First-principles data

With GFN1-xTB (tight binding), we obtain for In3GaN4 (indium gallium nitride) in #186 an energy per atom referenced to the P2/m structure of -184.2 meV per atom.

With r2SCAN, we obtain for ZrSi2O6 in C222 (at 2 GPa) a theoretical bandgap of 5.6 eV.

Calculations on LiNbO3 (lithium niobate) in #221 with PBEsol yield a bulk modulus K of 196 GPa. Measurements on LiNbO3 (R3c) find a bulk modulus of 115.4 GPa (single crystal, 298 K, constant E, Reuss value from measured single-crystal elastic constants).

With PBE+U, we obtain for RbV3NbO9 in Pmn21 a V/N of 13 Å³/atom.

Calculations on CdBi2 intermetallic in #191 with PBE yield a ρλ perpendicular to the c-axis of 10.71 10⁻¹⁶ Ω m² and a ρ × λ parallel to the c axis of 7.521 10⁻¹⁶ Ω m².

With MACE-MPA-0 (machine-learned potential), we obtain for La2RuAlO6 in P4/mmm (remark: without LO-TO splitting) a top zone-centre optical mode of 735 1/cm.

Calculations on Ge2SbScSe5 in #156 with GW (G0W0 from PBE) yield a theoretical minimum vertical band gap of 0.921 eV.

Calculations on BiSeCl (bismuth selenochloride) in #62 with r²SCAN+D4 (remark: doubtful: it includes the strain energy of another functional's geometry) yield a heat of formation of -0.8 eV per atom.

Calculations on C3Si5 in #38 with r2SCAN (remark: doubtful: it includes the strain energy of another functional's geometry) yield a heat of formation of 0.5 eV per atom.

Calculations on CuNbO3 (copper niobium oxide) in #167 (at 6 GPa) with LDA yield a theoretical bandgap of 0.4 eV. As measured, CuNbO3 (C2/m) at ambient pressure has a band gap of 2.0 eV.

Calculations on AsNb2P in #7 (+1.5% uniaxial strain along [001]) with PBEsol yield an elastic strain energy of 2.513 meV per atom and a uniaxial stress (tension positive) of 3.215 GPa.

Calculations on TiWAl in Fmm2 (-0.8% uniaxial strain along [010]) with PET-MAD-S 1.6 (machine-learned potential) yield a V/N of 16 Å³/atom.

Calculations on BaN8Si6 in #44 (-0.5% biaxial strain in the (100) plane) with r2SCAN yield a V/N of 12 Å³/atom.

Calculations on AlGa3N2P2 in #35 with HSE06+D3(BJ) (remark: doubtful: the step to a band edge, which was taken from another method's bands, may not hold here) yield a theoretical minimum vertical band gap of 0.428 eV.

Calculations on TiTa3NbC5 (titanium tantalum niobium carbide) in #160 (-1% uniaxial strain along [0001]) with PBEsol yield a unit-cell parameter a of 3.134 angstrom, a cell parameter along the c axis of 37.84 angstrom, a mass per unit volume of 11.51 g/cm3, an average nearest-neighbor distance of 2.199 angstrom, a min. Nb–1NN distance of 2.219 angstrom and a distance from Nb to its farthest first-shell neighbor of 2.226 angstrom.

With PET-OMat-S (machine-learned potential), we obtain for LiRhAl2 in Fm-3m a polycrystalline P-wave velocity of 6.128 km/s, a polycrystalline transverse sound velocity of 3.206 km/s and a Debye temperature derived from elastic moduli of 446.2 K.